DFT results

We ran DFT (PBE) on chalcopyrite lithium indium diselenide [I-42d, no. 122] and found that its C33 is 45.94 GPa, its C44 is 20.60 GPa, its Poisson's ratio (Voigt–Reuss–Hill average) is 0.304, its vL (polycrystal) is 3.383 km s⁻¹, its aggregate shear-wave velocity VS is 1.796 km s⁻¹ and its Debye temperature from elastic constants is 199.0 K. Experimentally, LiInSe2 (Pna21) has a Debye temperature of 265 K (calorimetric, adiabatic microcalorimetry from 2 K). When NaSbSe2 [R-3m, no. 166] is calculated with DFT (PBEsol), the C33 is 53.49 GPa, the C44 is 23.42 GPa, the Poisson's ratio (Voigt–Reuss–Hill average) is 0.255, the vL (polycrystal) is 3.767 km s⁻¹, the aggregate shear-wave velocity VS is 2.159 km s⁻¹ and the Debye temperature from elastic constants is 243.1 K.